{"formula": "rhombohedral Ag2TaNbO6", "sg": "R32, No. 155", "case": "(2+2) SL", "xc": "r²SCAN", "hole effective mass (harmonic mean over directions) [mₑ]": 1.775}
{"formula": "α-CsPbBr3", "expt.": "CsPbBr3 (Pnma): hole mass 0.26 m_e (angle-resolved photoelectron spectroscopy)", "xc": "PBEsol+D3", "hole effective mass (harmonic mean over directions) [mₑ]": 0.110}